crystal	space group	system	expt.	theory	mean atomic volume [A^3/atom]
MoB3	R-3m	-	-	rSCAN	9.1
C$_{6}$H$_{16}$CoN$_{10}$O$_{8}$	P-1, #2	(001) in-plane biaxial strain of +1.2%	unstrained C6H16CoN10O8 (P-1): volume = 8.76 Å³/atom (193 K, diffraction)	rVV10	8.7
WSTe	F-43m, #216	-	-	HSE06	22.3
PdB$_{2}$SiO$_{6}$	R-3, #148	-	-	r2SCAN	8.8
P$_{2}$Te$_{2}$S	R-3m, #166	-	-	r2SCAN+D3(BJ)	23.1
Sc$_{3}$BiO$_{6}$	R-3, #148	-	-	r2SCAN	13.8
Sc$_{2}$O$_{3}$	P-3m1, #164	-	Sc2O3 (Ia-3): volume = 11.80 Å³/atom (diffraction)	rigid-ion Morse (force field)	11.7
AlErSi$_{2}$	P-3m1, #164	-	-	PBEsol	19.0
NiPt$_{3}$	P4/mmm, #123	[001] axis strained uniaxially by -0.8%	-	PET-OMat-S (machine-learned potential)	14.4
ordered Hg$_{0.2}$Mg$_{0.8}$S	I-4, #82	-	-	PBEsol	23.0
Bi$_{2}$Zn$_{2}$Ca	P-3m1, #164	-	-	r2SCAN	27.4
C$_{18}$H$_{22}$P$_{2}$O$_{4}$	P-1, #2	-	-	rVV10	9.7